compound; symmetry; system; theory; mean atomic volume [Å^3/atom]; observed
Ir2CoRuSi2 (iridium cobalt ruthenium silicide); P3m1, no. 156; -; DFT-PBEsol; 12.7; -
Ag2AlInSTe3; P1, no. 1; -; DFT-HSE06; 29.8; -
AlIrNiGa; F-43m; -; DFT-r2SCAN; 13.0; -
A15 Nb3Si; Pm-3n, no. 223; +2.4% [001] uniaxial strain; DFT-r2SCAN; 16.7; unstrained Nb3Si (Pm-3m): volume 18.79 Å³/atom (diffraction)